Computed values

* Ge2Pb7C (R3m): HSE06 formation energy 0.66 eV per atom
* AlNH2 (P3m1), on the lattice of GaNH2: HSE06+BSE binding energy of the lowest direct exciton 1.046 eV, energy of the lowest bright exciton 5.333 eV, refractive index at 589 nm with excitons 1.943
* Zr2VRe (R-3m): HSEsol volume 18.0 Å³ per atom
* beryllium silver titanium sulfide (BeAg2TiS4) (I-42m): MS1 electron effective mass 2.49 electron masses
* ZnSe (Cm): WC volume 23.0 Å³ per atom; vs experiment: ZnSe (F-43m): volume = 22.76 Å³/atom (diffraction)
* sodium cadmium tin sulfide (Na2CdSnS4) (I-4): r²SCAN+D3(BJ)-ATM mean electronic relative permittivity 4.203, long-wavelength refractive index (mean over directions) 2.050, birefringence (extraordinary less ordinary index) 0.012
* Hf-Zr-Mo-Zn compound HfZrMoZn (P4mm): r2SCAN resistivity times mean free path, ρλ (in the basal plane) 8.642 10⁻¹⁶ Ω m², resistivity times mean free path, ρλ (along c) 13.50 10⁻¹⁶ Ω m²
* magnesium tin oxide (MgSnO3) (P21/m), (001) biaxial strain, ε∥ = +3%, ε⊥ = 0: rVV10 (remark: without LO-TO splitting) highest zone-center phonon 673 cm⁻¹